Computed values

crystal	space group	system	functional	remark	result	observed
CaTaN2	Pnma	-	DFT-r2SCAN	-	modulus of elasticity in shear 107 GPa; modulus of elasticity 268 GPa	-
CaPt8	I4/mmm	-	DFT-r2SCAN	-	average volume per atom 15.9 Å^3/atom	-
Sr5In4	Pnma	-	DFT-r2SCAN	the magnetic order is undecided	maximum local moment m_max 0.10 Bohr magnetons; volume magnetization μ_0M 0.01 T; magnitude of the spin polarization at the Fermi level 22 %	-
Zr3In2N2	R-3m	-	DFT-r2SCAN	-	weighted surface energy of the Wulff shape 0.75 J/m^2; flatness of the minimum-surface-energy crystal shape 2.01; elongation of the Wulff shape 1; particle sphericity from the Wulff construction 0.79; nanoparticle formation energy (size 5 nm) -1.067 eV atom⁻¹	-
NaLiBi2O6	R3	-	DFT-HSE06	-	magnetization M 0.00 μ_B/atom	-
Hf2ZnBi2	I4/mmm	-	r²SCAN+rVV10	-	average volume per atom 24.0 Å^3/atom	-
LiHf6Zr10O29N	P1	-	DFT-r2SCAN	-	average volume per atom 12.0 Å^3/atom	-
CoNi4BiSb4	Cmcm	(010) surface, slab: large	DFT-r2SCAN	-	H adsorption energy (r2SCAN) -0.28 eV; S adsorption energy (r2SCAN) -0.75 eV; hydrogen adsorption energy minus sulfur adsorption energy with the r2SCAN meta-GGA functional 0.47 eV	-
La3NiBi	Pnma	(001)-oriented surface, without spin polarization	DFT-r2SCAN	-	workfunction 2.40 eV	-
defect chalcopyrite CdAl2Te4	I-4	-	r²SCAN+rVV10	-	average volume per atom 32.3 Å^3/atom	-
orthorhombic zinc tantalate	-	-	HSE06, of the electrons alone, at long wavelengths	-	n_max − n_min 0.062; optical index n 2.152	-
Ti3Os5Ge2	R-3m	(11-20) surface	DFT-r2SCAN	-	surface energy σ 2.63 J/m^2	-
KTi9Sn2Bi3	C2/m	-	r²SCAN+rVV10	-	magnetization M 0.00 μ_B/atom	-
monoclinic NiP2	C2/c	-	DFT-HSE06	-	calculated E_g^dir 1.51 eV	optical gap = 0.73 eV (298 K)
B1 indium(III) nitride	-	-	DFT-r2SCAN	-	calculated VBM–CBM gap 0.43 eV	InN (P63mc): band gap = 0.7 eV (photoluminescence)
barium borate	R-3	-	DFT-r2SCAN	-	volumetric mass density 3.70 g cm⁻³; E_compound − E_competing phases 10 meV per atom; cohesive energy of the solid 6.58 eV atom⁻¹	BaB2O4 (β, R3c): density = 3.849 g/cm³
Mg6Cu16Si7	Fm-3m	-	DFT-PBEsol	-	K_0 124 GPa	-
Ba2RhPd	R-3m	-	DFT-r2SCAN	-	enthalpy of formation -0.28 eV atom⁻¹	-
WNiPd	Pmmn	(011)-oriented surface, without spin polarization	DFT-r2SCAN	-	surface energy σ 2.43 J/m^2	-
Rb3Ac2AuS4	R-3m	-	DFT-HSE06	-	calculated VBM–CBM gap 3.03 eV	-
CsSc2OTeSe	P4mm	-	DFT-r2SCAN	-	magnetization M 0.00 μ_B/atom	-
Ca16La7BeSb8O48	P1	-	r²SCANh	-	calculated VBM–CBM gap 1.88 eV	-
Bi2Pt2RhTe4	P-3m1	-	r²SCAN+rVV10	-	enthalpy of formation -0.32 eV atom⁻¹	-
Mg2FeIr2	P4/nmm	(001) surface	RPA, on RPBE's structures	-	RPA adsorption energy of H -0.38 eV	-